Computed values

GeBiSbTe4 in R3m, +0.8% biaxial strain in the (0001) plane by rVV10 (remark: doubtful: the gap is so narrow that the bands may be crossed or inverted) -> calculated bandgap energy 0.02 eV [experiment: unstrained GeBiSbTe4 (trigonal, R-3m): band gap 0.2 eV]
Ti2RuFeO6 in R3, rhombohedral, under 4.5 GPa by PET-OMAD-S (machine-learned potential) -> volume 9.4 Å³/atom
HfMoS4 in P-6m2, hexagonal, -1.5% isotropic strain within the (0001) plane by MS2 (remark: doubtful) -> average DOS within approximately ±0.2 eV of the Fermi level 0.102 states/eV per atom
PbCaTa2O6 in I-42m, tetragonal by MACE-MPA-0 (machine-learned potential) -> heat of formation -2.58 eV atom⁻¹
RbCsPtI6 in F-43m, cubic by PBE (remark: doubtful: it includes the strain energy of another functional's geometry) -> heat of formation -0.92 eV atom⁻¹
ReMn2Si in Fm-3m, cubic by PBEsol -> ρ 11.60 g cm⁻³, average nearest-neighbor distance 2.470 Å, lattice parameter a 5.704 Å, average nearest-neighbor distance at the 8-coordinate Re site 2.470 Å
Hg2ZnTe3 in C2, monoclinic, +1% isotropic strain within the (001) plane by RPBE+D3 -> strain energy per atom 0.771 meV/atom, direction-averaged in-plane stress σip (positive for tension) 0.407 GPa
hcp Ta by EAM (force field) (remark: doubtful: it relaxed to a cell whose proportions differ from the given one's by over 8%) -> volume 17.7 Å³/atom [experiment: Ta (P-421m): volume 18.44 Å³/atom (295 K, diffraction)]